Simulation summary

We ran DFT-HSE06 on tetragonal PbCdSe$_2$ [P4/nmm, no. 129] and found that its computed E$_{gap}$ is 0.56 eV.
We ran r²SCAN+rVV10 on tetragonal Ca$_5$Au$_2$O$_8$ [I4/mmm, no. 139] and found that its hole conductivity effective mass (directional harmonic mean) is 1.573 m₀.
We ran DFT-PBEsol on InGa3BBi5 [R3m] (on the lattice of InGa3BSb5) and found that its density of states within about 0.2 eV of the Fermi energy is 0.118 states/eV per atom.
When orthorhombic HfTi$_2$Sn [Pmmm, no. 47] is calculated with DFT-HSE06 (remark: without LO-TO splitting), the maximum zone-center phonon frequency (no LO-TO splitting) is 225 cm⁻¹.
We ran DFT-HSE06 on orthorhombic MgRhCuGa [Pmmm, no. 47] (remark: doubtful: it relaxed to a cell whose proportions differ from the given one's by over 8%) and found that its computed E$_{gap}$ is 0.00 eV.
We ran DFT-HSE06 on cubic Co$_3$NiSi$_8$ [Pm-3m, no. 221] ((110) plane strained biaxially by +4.5%) and found that its computed E$_{gap}$ is 0.00 eV.
When hexagonal Ca$_2$PtAuP$_2$ [P-6m2, no. 187] ((001) plane strained biaxially by +4.5%) is calculated with SevenNet-0 (machine-learned potential), the total energy per atom referenced to zero strain is 16.11 meV/atom and the mean in-plane stress (negative in compression) is 2.796 GPa.
We ran DFT-HSE06 on hexagonal TiAlC$_2$ [P-6m2, no. 187] and found that its enthalpy of formation is -0.03 eV per atom.
We ran DFT-HSE06 on cubic zinc telluride [F-43m, no. 216] and found that its computed E$_{gap}$ is 2.24 eV. In experiments on it, the band gap is 2.2 eV (cubic, 298 K).
We ran DFT-PBEsol on orthorhombic Li$_2$CaSnTe$_2$Se$_2$ [Fmm2, no. 42] and found that its compression modulus is 27 GPa.
We ran rev-vdW-DF2 on tetragonal Pb$_4$CGe$_3$ [P-4m2, no. 115] and found that its wavenumber of the lowest-lying optical phonon at the Brillouin zone centre (negative if imaginary) is 21.29 cm⁻¹.
When monoclinic B$_4$As$_3$P [Cm, no. 8] is calculated with RPA@r²SCAN, the ΔE$_{mix}$ vs. P63mc BP and P63mc BAs is 15.86 meV/atom.
When orthorhombic Y$_3$BiO$_4$Se$_2$ [Amm2, no. 38] is calculated with mBEEF, the hole conductivity effective mass (directional harmonic mean) is 0.688 m₀ and the ΔE$_{mix}$ vs. I4/mmm Bi$_2$O$_2$Se and I4/mmm Y$_2$O$_2$Se is 4.765 meV/atom.
When tetragonal Li$_5$PS [P4/mmm, no. 123] is calculated with BEEF-vdW, the mean atomic volume is 14.0 Å^3/atom.
We ran optB88-vdW on hexagonal Zr$_3$PtPd$_2$Al$_3$ [P-62m, no. 189] and found that its mean atomic volume is 17.9 Å^3/atom.
When xenotime-type lutetium orthophosphate is calculated with DFT (LDA), the enthalpy of formation is -3.32 eV per atom. In experiments on it, the formation enthalpy is -1956 kJ/mol (powder, 298.15 K, oxide-melt solution calorimetry).